{"compound": "AlBNP", "space_group": "Pmm2", "system": "-3% isotropic strain within the (010) plane", "method": "CHGNet 0.3.0 (machine-learned potential)", "remark": "doubtful: it relaxed to a cell whose proportions differ from the given one's by over 8%", "energy relative to the unstrained cell [meV/atom]": 8.781, "mean in-plane stress, positive in tension [GPa]": -3.895}
{"compound": "ScPtAgIn", "space_group": "F-43m", "method": "DFT-PBEsol", "formation energy [eV/atom]": -0.67}
{"compound": "wurtzite cadmium sulfide", "space_group": "P6₃mc", "method": "HISS", "calculated band gap [eV]": 2.67, "measured": "band gap = 2.42 eV"}
{"compound": "Cu₃SbTe₂S₂", "space_group": "Cmm2", "method": "optPBE-vdW", "formation energy [eV/atom]": -0.15}
{"compound": "SrBeSbH", "space_group": "P3m1", "method": "DFT-HSE06", "remark": "without LO-TO splitting", "highest zone-center phonon [cm-1]": 1507}
{"compound": "Ba2InSbO6", "space_group": "Fm-3m", "method": "DFT-r2SCAN", "remark": "without LO-TO splitting", "highest zone-center phonon [cm-1]": 750}
{"compound": "K₂TeBr₄I₂", "space_group": "I4/mmm", "method": "DFT-r2SCAN", "hole mass (harmonic mean over directions) [m_e]": 1.098, "highest zone-centre vibration of the computed cell [cm⁻¹]": 188.8}
{"compound": "SrMgScPt₂", "space_group": "I-4m2", "method": "DFT-r2SCAN", "density of states within about 0.2 eV of the Fermi level [states/eV per atom]": 0.433}